{"formula": "NbVMo6 intermetallic", "sg": "P4/mmm, #123", "case": "Ta-on-Nb substitution, 1 in 4", "xc": "HSE06 hybrid DFT", "density of states within about 0.4 eV of the Fermi level [states/eV per atom]": 0.411}
{"formula": "Ta2CdBr6 (tantalum cadmium bromide)", "sg": "C2/m, #12", "xc": "DFT-LDA", "remark": "doubtful: it includes the strain energy of another functional's geometry", "formation energy [eV per atom]": -1.16}
{"formula": "ordered NiSe1.5S0.5", "case": "neutral vacancy on the S sublattice in a sheet, 36-atom cell", "xc": "DFT (PBEsol)", "remark": "doubtful", "work function [eV]": 5.18}
{"formula": "Sn3S4Se2", "sg": "P3m1, #156", "case": "Cl-on-Se substitution (site 1 of 2), 1 in 14", "xc": "rVV10", "calculated widest gap near the Fermi level [eV]": 0.572, "calculated gap between filled and empty levels [eV]": 0.000}
{"formula": "Nb2Hf2CN2", "sg": "Imm2, #44", "xc": "TASK", "density of states within about 0.2 eV of the Fermi level [states/eV per atom]": 0.328}
{"formula": "Sc2CoAs (scandium cobalt arsenide)", "sg": "Amm2, #38", "xc": "DFT (PBEsol)", "elastic Debye temperature [K]": 416.3}
{"formula": "Cu3AsS4", "sg": "P-43m, #215", "case": "Sb-on-As substitution, 1 in 4", "xc": "r2SCAN meta-GGA", "density of states within about 0.4 eV of the Fermi level [states/eV per atom]": 0.338}
{"formula": "zinc-blende CdSe", "sg": "F-43m", "case": "(110) surface, 10.8 Å film", "xc": "r²SCAN+rVV10", "electron affinity [eV]": 4.35, "experiment": "CdSe (wurtzite, P63mc): electron affinity 4.95 eV (300 K)"}
{"formula": "W5Ti2C3N4", "sg": "P3m1, #156", "case": "P-on-N substitution (site 2 of 4), 8.33% P", "xc": "DFT (PBEsol)", "density of states within about 0.4 eV of the Fermi level [states/eV per atom]": 0.365}
{"formula": "RhCoAl2 intermetallic", "sg": "Fm-3m, #225", "case": "neutral Rh-on-Co antisite defect, 32-atom cell, from the pure elements", "xc": "r²SCAN+rVV10", "formation energy [eV]": -1.27}
{"formula": "Mg2Ru2P", "sg": "P4/mbm", "xc": "DFT (PBEsol)", "lowest optical phonon at the zone centre (negative if imaginary) [cm⁻¹]": 95.21}
{"formula": "ThRh4B4 (thorium rhodium boride)", "sg": "P42/nmc, #137", "case": "Gd-on-Th substitution, 1 in 4", "xc": "HSE06 hybrid DFT", "density of states within about 0.4 eV of the Fermi level [states/eV per atom]": 0.308, "spin polarisation near the Fermi level [%]": -0.34, "net spin moment of the cell [μB]": 7.074, "largest spin moment on one atom [μB]": 7.068}
{"formula": "A15 AuV3", "case": "Zn-on-Au substitution, 1 in 8", "xc": "r2SCAN meta-GGA", "lattice constant a [Å]": 4.827, "mean distance from the doped site to its 12 nearest neighbours [Å]": 2.631, "change in volume per atom [%]": -0.833}
{"formula": "ordered WSSe0.5Te0.5", "sg": "P3m1, #156", "xc": "HSE06 hybrid DFT", "calculated widest gap near the Fermi level [eV]": 0.285, "calculated gap between filled and empty levels [eV]": 0.285}
{"formula": "V2Se3 (vanadium selenide)", "sg": "P-1, #2", "case": "(100) slab, 12.3 Å film", "xc": "HSEsol", "remark": "not the ground state", "largest spin moment on one atom [μB]": 2.103}
{"formula": "TiAl3N4 (titanium aluminum nitride)", "sg": "I4/mmm, #139", "case": "neutral Al-on-Ti antisite defect, 40-atom cell", "xc": "MN15-L", "density of states within about 0.4 eV of the Fermi level [states/eV per atom]": 0.203}
{"formula": "MgCd3Zn2O6 (magnesium cadmium zinc oxide)", "sg": "R3, #146", "case": "neutral vacancy on the Cd sublattice, 24-atom cell, from the pure elements", "xc": "PBEsol+D3(BJ)", "remark": "doubtful: it includes the strain energy of another functional's geometry", "formation energy [eV]": 5.43}
{"formula": "PtPd3Te8 (platinum palladium telluride)", "sg": "C2/m, #12", "xc": "r²SCAN+D3(BJ)", "density of states within about 0.4 eV of the Fermi level [states/eV per atom]": 0.443}
{"formula": "Fe2Al intermetallic", "sg": "P-3m1, #164", "case": "(0001) slab, 7.6 Å film", "xc": "DFT (PBEsol)", "density of states within about 0.2 eV of the Fermi level [states/eV per atom]": 0.818, "spin polarisation near the Fermi level [%]": -31.72, "largest spin moment on one atom [μB]": 2.338, "magnetocrystalline anisotropy (positive for an easy axis) [meV/atom]": -0.041, "magnetocrystalline anisotropy per area of the film (positive for an easy axis) [mJ/m²]": -0.423, "orbital moment of the most magnetic element [μB]": 0.055}
{"formula": "ZnTe", "sg": "F-43m", "case": "Sn substituting for Te, 1 in 16", "xc": "PBEsol+U", "remark": "doubtful", "calculated widest gap near the Fermi level [eV]": 1.013, "experiment": "undoped ZnTe (F-43m): band gap 2.39 eV (2 K)"}
{"formula": "NbIr intermetallic", "sg": "Pnma, #62", "xc": "MACE-MPA-0 (machine-learned potential)", "formation energy [eV per atom]": -0.47}
{"formula": "Y5PdTe4 (yttrium palladium telluride)", "sg": "I4/m, #87", "case": "(100) slab, 9.5 Å film", "xc": "HSE06 hybrid DFT", "calculated band gap [eV]": 0.00}
{"formula": "Ta2Nb2W7Mo", "sg": "P3m1", "case": "Ti substituting for Nb (14-fold site), 1 in 6", "xc": "r2SCAN meta-GGA", "remark": "doubtful", "density of states within about 0.4 eV of the Fermi level [states/eV per atom]": 0.502}
{"formula": "ordered Cd0.125Hg0.875Te", "sg": "Cm, #8", "case": "Se-on-Te substitution (site 3 of 8), 1 in 24", "xc": "MACE-MPA-0+D3(BJ) (machine-learned potential)", "substitution energy [eV]": -0.16}
{"formula": "MoPt6Ni5", "case": "(001) film, about 11 Å thick ({110} on the underlying tetragonal axes)", "xc": "DFT (PBEsol)", "lattice constant a [Å]": 3.799, "lattice constant b [Å]": 7.276, "mean distance to the nearest neighbour [Å]": 2.566, "height between the outermost atoms [Å]": 9.437}
{"formula": "Mg4Ag3Sn intermetallic", "sg": "R-3m, #166", "case": "neutral Mg-on-Sn antisite defect, 32-atom cell", "xc": "r2SCAN meta-GGA", "density of states within about 0.4 eV of the Fermi level [states/eV per atom]": 0.267}
{"formula": "Cs4Au2AsSb", "sg": "Amm2", "case": "neutral As-on-Sb antisite, 32-atom cell", "xc": "HSE06 hybrid DFT", "calculated widest gap near the Fermi level [eV]": 1.568, "calculated gap between filled and empty levels [eV]": 1.568}
{"formula": "MgRuGa intermetallic", "sg": "I4mm, #107", "case": "(110) slab, 9.0 Å film", "xc": "r2SCAN meta-GGA", "mean distance to the nearest neighbour [Å]": 2.571, "distance between the film's outermost nuclei [Å]": 6.907, "shortest distance between two atoms [Å]": 2.456}
{"formula": "MnPd14Au intermetallic", "sg": "P4/mmm, #123", "case": "Cd-on-Pd substitution (site 3 of 5), 1 in 28", "xc": "HSE06 hybrid DFT", "density of states within about 0.4 eV of the Fermi level [states/eV per atom]": 0.539, "spin polarisation near the Fermi level [%]": -56.47, "largest spin moment on one atom [μB]": 4.495}
{"formula": "Mg2Ni3Si (magnesium nickel silicide)", "sg": "R-3m, #166", "case": "neutral vacancy on the Mg sublattice, 24-atom cell, from the pure elements", "xc": "DFT-LDA", "remark": "doubtful: the cell isn't fully relaxed", "formation energy [eV]": 2.03}
{"formula": "Zr2Co2Sn intermetallic", "sg": "Cmmm, #65", "xc": "v2-sregTM", "calculated band gap [eV]": 0.00}
{"formula": "PbCO3", "sg": "R32, #155", "xc": "DFT (PBEsol)", "calculated band gap [eV]": 3.13, "experiment": "PbCO3 (Pnma): band gap 4.4 eV"}